Task: estimate the HSE06@PBE result for edgarbaileyite (Hg$_6$Si$_2$O$_7$) (+2% isotropic strain within the (010) plane).
Answer: calculated smallest direct gap 2.180 eV

Q: What does hybrid DFT (HSE06) give for ScNbO$_4$ (scandium niobate) (Pmn2$_1$) (-3% [001] uniaxial strain)?
A: The calculated smallest direct gap is 3.800 eV.
Measurements on unstrained ScNbO4 (monoclinic wolframite-type, P2/c) find a band gap of 4.8 eV (powder, UV-vis diffuse reflectance).

Q: What does HSE03 give for KSc$_2$CuO$_4$ (C2/m) (at 8 GPa)?
A: The calculated smallest direct gap is 4.102 eV.

Q: What does r2SCAN+D3(BJ) give for ordered GaTe$_{0.5}$Se$_{0.5}$ (P-6m2) (at 2 GPa)?
A: The calculated smallest direct gap is 0.621 eV.
As measured, GaTe0.5Se0.5 (alloy, monoclinic, C2/m) has a band gap of 1.8 eV (nanostructure, photoluminescence).

Task: estimate the HSE06@PBE result for PbCdTe$_2$ (Cm).
Answer: calculated smallest direct gap 1.646 eV

Task: estimate the HSE06@PBE result for TlGeI$_3$ (R3m) (-0.8% [0001] uniaxial strain).
Answer: calculated smallest direct gap 1.254 eV

Task: estimate the DFT (PBE) result for Ba$_3$HfTi$_2$O$_9$ (P4mm) (uniaxial strain ∥ [001]: -3%, transverse dimensions constant).
Answer: calculated smallest direct gap 1.944 eV

Task: estimate the TPSS result for ordered Mg$_{0.5}$Zn$_{0.5}$Al$_2$O$_4$ (F-43m).
Answer: calculated smallest direct gap 4.395 eV